First-principles data

PET-OMAD-S (machine-learned potential) run on GeS [R3m, #160] (remark: doubtful: it includes the strain energy of another functional's geometry) finished: energy relative to the rock-salt phase = -5.21 meV per atom
DFT-PBE run on VCr4CuS8 [F-43m, #216], +3% biaxial strain in (001), no Poisson relaxation (remark: not the ground state) finished: magnetic moment = 0.71 μB/atom
DFT-PBEsol run on B2 RuZr [Pm-3m, #221], (001)-plane biaxial strain: +2.4% finished: density ρ = 9.158 g/cm³, mean NN distance = 2.830 Å, minimum first-shell distance around Ru = 2.830 Å, maximum first-shell bond length around ruthenium = 2.830 Å, out-of-plane strain ε_⊥ for the (001) orientation = -1.488 %
DFT (LDA) run on SnHfO4 [Pmc2_1, #26], constrained to the HfTiO4 lattice finished: calculated band gap E_g = 2.73 eV
DFT (LDA) run on BeBrCl [Pbam, #55] finished: CBM effective mass = 0.53 m_e
DFT-PBEsol run on TlCu2Se2O10 [C2/m, #12], (001)-plane biaxial strain: +3% (remark: doubtful) finished: lattice constant c = 8.705 Å, out-of-plane strain ε_⊥ for the (001) orientation = -3.376 %
DFT-PBE run on Co9Pd [Amm2] finished: density of states within about 0.2 eV of the Fermi energy = 0.870 states/eV per atom, spin polarisation in the vicinity of the Fermi level = -65.32 %, largest atomic spin magnetic moment = 1.782 μ_B
DFT (LDA) run on HP3-SiS2, +1.5% biaxial strain in (001), no Poisson relaxation (remark: without LO-TO splitting) finished: ω_max(Γ) = 540 cm-1; vs experiment: unstrained SiS2 (bulk chain structure of edge-sharing tetrahedra, Ibam): highest zone-centre phonon 630 cm⁻¹ (Raman)
rev-vdW-DF2 run on MnOF [Pnma, #62], (100)-plane biaxial strain: -0.5% finished: maximum first-shell bond length around manganese = 2.095 Å, out-of-plane strain ε_⊥ for the (100) orientation = 0.488 %
SCAN run on K2PdCl4 [P4/mmm], +0.75% biaxial strain in the (001) plane finished: calculated band gap E_g = 1.74 eV; vs experiment: unstrained K2PdCl4 (P4/mmm): optical gap 1.83 eV (single crystal, 8 K, optical absorption)
MACE-MPA-0 (machine-learned potential) run on Mg3SeTe2 [P3m1] finished: elastic stiffness coefficient c44 = 11.06 GPa, Poisson's ratio (Hill) = 0.348, longitudinal sound speed in the polycrystalline material = 4.077 km s⁻¹, isotropic aggregate V_S = 1.967 km s⁻¹, Debye temperature from elastic constants = 207.8 K
TPSS run on Cr7W6 [R-3m, #166] finished: density of states within about 0.4 eV of the Fermi energy = 1.053 states/eV per atom
DFT-PBE run on Co8MoTi3 [R3m, #160] finished: density of states within about 0.4 eV of the Fermi energy = 1.501 states/eV per atom
PET-OMat-S+D3(BJ) (machine-learned potential) run on SnZrS2Se2 [P3m1, #156] finished: volume per atom = 23.8 Å3/atom
DFT-HSE06 run on Rb2Cd2Cl3I3 [P-4m2], on the lattice of Cs2Cd2Cl3I3 finished: calculated minimum vertical band gap = 1.841 eV
LAK run on Zr3GeO8 [Pmmm, #47], +1% uniaxial strain parallel to [010] finished: hole eff. mass (directional harmonic avg.) = 2.202 m_e, E_strained − E_unstrained = 1.221 meV per atom, uniaxial normal stress (compression negative) = 3.466 GPa